Ga2CuLiSe4 (No. 82) / TASK / calculated lowest direct band-gap energy E_dir: 1.904 eV
As2GaN3 (No. 156) / PBEsol / atomic volume: 15.7 Å³ per atom
NbMoSi4 (P4/mmm) / SevenNet-0 (machine-learned potential) / arithmetic mean of the Voigt and Reuss shear moduli: 57.74 GPa / Young's modulus (Voigt–Reuss–Hill average): 156.9 GPa / C11: 256.4 GPa / C12: 145.2 GPa / C13: 122.9 GPa / C33: 382.3 GPa
ZrZn2O4 (No. 74) / rigid-ion Morse (force field) (remark: without LO-TO splitting) / highest Γ-point phonon frequency: 829 cm^-1
Heusler GaCo2Hf, -2% axial strain in the [111] direction / revTPSS / net spin moment: 0.25 μ_B/atom [measured: unstrained GaCo2Hf (Fm-3m): saturation moment per atom 0.15 μB]
La4Cr4SeS (C2/m) / r²SCAN+rVV10 (remark: not the ground state; doubtful) / formation enthalpy: -0.39 eV atom⁻¹
BiSrKI6 (No. 149) / WC (remark: doubtful) / mh* (harmonic average over directions): 1.711 mₑ
NbMoCN (No. 11) / optB88-vdW / density of electronic states g(E) within roughly 0.2 eV on either side of the Fermi level: 0.430 states/eV per atom
RuGe2Al6 (No. 189) / PET-OMat-S (machine-learned potential) / K0: 82 GPa
WO3 (No. 14), +2.4% shear deformation between [001] and [010] / r2SCAN (remark: without LO-TO splitting) / highest Γ-point phonon frequency: 1071 cm^-1
PdNi2Se4 (No. 65) / r2SCAN / density of electronic states g(E) within roughly 0.4 eV on either side of the Fermi level: 0.619 states/eV per atom / ω_max(Γ) of the simulation cell: 244.0 cm^-1
AlCdNO (No. 26) / r²SCAN+D3(BJ)-ATM / mh* (harmonic average over directions): 1.062 mₑ
Sr4SnTe5 (I4/mmm), +1.5% uniaxial strain along [001] / r2SCAN (remark: without LO-TO splitting) / highest Γ-point phonon frequency: 133 cm^-1
Ru2Co3Ag (P4/mmm) / PBEsol (remark: doubtful; without LO-TO splitting) / highest Γ-point phonon frequency: 266 cm^-1
FeMg2H6 (No. 225), 10 GPa / r2SCAN / CBM effective mass: 0.93 mₑ
AlLuY2O6 (No. 148) / DD-r²SCANH / calculated lowest direct band-gap energy E_dir: 7.011 eV
HfZrCo4 (F-43m) / WC / atomic volume: 13.2 Å³ per atom
MgSnCu3Ag (R3m) / r²SCAN+SOC / density of electronic states g(E) within roughly 0.2 eV on either side of the Fermi level: 0.151 states/eV per atom
PbMn10Si (No. 12) / PBEsol (remark: doubtful) / speed of sound (longitudinal, polycrystalline): 5.979 km/s / speed of sound (shear waves, polycrystal): 3.240 km/s / Debye characteristic temperature from elastic data: 473.2 K
MnHfN2 (P3m1), on the lattice of ZnHfN2 / HISS / largest single-site spin moment (m_max): 4.091 μB
Ba4PoTe3 (No. 221), (001) in-plane biaxial strain of +2.4%, no out-of-plane cell relaxation / r2SCAN / strain energy: 11.78 meV atom⁻¹ / average in-plane stress (σxx + σyy)/2 (tensile > 0): 1.635 GPa
MoHgInF6 (P312) / LDA (remark: doubtful: it relaxed to a cell whose proportions differ from the given one's by over 8%) / largest single-site spin moment (m_max): 0.850 μB
LuYBi2 (C2/m) / r2SCAN / lattice parameter a: 7.669 Å / cell parameter along the b axis: 4.426 Å / c: 7.673 Å / calculated density: 9.220 g cm⁻³ / mean nearest-neighbour distance: 3.119 Å / average bond length from Lu to its 6 closest atoms: 3.107 Å
CuTi (No. 51) / PBEsol (remark: doubtful: it relaxed to a cell whose proportions differ from the given one's by over 8%) / VRH Poisson's ratio: 0.347 / speed of sound (longitudinal, polycrystalline): 5.511 km/s / speed of sound (shear waves, polycrystal): 2.666 km/s / Debye characteristic temperature from elastic data: 373.1 K [measured: Cu0.5Ti0.5 (alloy, amorphous): Debye temperature 326 K (calorimetric, melt-spun ribbon, from low-temperature T^3 term, pulse calorimetry); CuTi (amorphous): Poisson's ratio 0.36 (293 K)]